Calculated properties

crystal  symmetry  theory  remark  V/N [Å^3/atom]  observed
Na2CdGe2S6  Cc  LAK  -  24.7  volume = 23.99 Å³/atom (296 K, diffraction)
ZrI3  Pmmn  optB88-vdW  -  38.0  ZrI3 (P63/mcm): volume = 37.78 Å³/atom (diffraction)
Be  P6_3/mmc  r²SCAN+D4  -  7.8  volume = 8.11 Å³/atom (diffraction)
rutile MgF2  P42/mnm  r²SCAN0  -  10.6  volume = 10.73 Å³/atom (diffraction)
A15 Cr3Si  -  vdW-DF-cx  -  11.2  volume = 11.81 Å³/atom (diffraction)
Tl6SI4  P4/mnc  rev-vdW-DF2  -  37.2  volume = 36.69 Å³/atom (293 K, diffraction)
Li2WO3(TeO3)  P2_1/c  rev-vdW-DF2  -  12.2  volume = 12.21 Å³/atom (293 K, diffraction)
chromite (FeCr2O4)  -  r2SCAN  -  10.4  volume = 10.50 Å³/atom (diffraction)
Y3Ga5O12  Ia-3d  LAK  -  11.9  volume = 11.55 Å³/atom (diffraction)
antifluorite Rb2S  -  HSEsol  -  37.5  volume = 37.31 Å³/atom (diffraction)
Heusler Ru2HfSn  Fm-3m  rVV10  -  17.1  -
L12 FePd3  -  PBEsol  -  14.0  -
NbNi3  Pmmn  r²SCANh  -  11.9  volume = 12.32 Å³/atom (diffraction)
CsBa2SnS4Cl  P2_1/c  optB88-vdW  -  31.0  volume = 30.44 Å³/atom (153 K, diffraction)
sinoite (Si2ON2)  -  PBE0  -  11.9  volume = 11.70 Å³/atom (diffraction)
argutite (GeO2)  -  r²SCAN+D4  -  9.2  volume = 9.26 Å³/atom (diffraction)
GaCl3  C2/m  revPBE  it relaxed far from the starting structure  54.8  volume = 29.31 Å³/atom (diffraction)
spessartine (Mn3Al2Si3O12)  -  LAK  -  9.9  volume = 9.81 Å³/atom (348 K, diffraction)
BaH2  Pnma  RPBE  -  19.5  volume = 18.54 Å³/atom (diffraction)
Na2In2GeSe6  Cc  LDA  -  27.0  volume = 28.33 Å³/atom (293 K, diffraction)
Fe3Al2Si4  Cmcm  r²SCAN+rVV10  -  12.1  volume = 12.81 Å³/atom (293 K, diffraction)
Hf3Ge2  P4/mbm  r²SCAN+D3  -  18.5  -
K3B6O10Br  R3m  vdW-DF-cx  -  13.1  volume = 13.08 Å³/atom (293 K, diffraction)
hexagonal close-packed Lu  -  BEEF-vdW  -  29.3  volume = 29.69 Å³/atom (diffraction)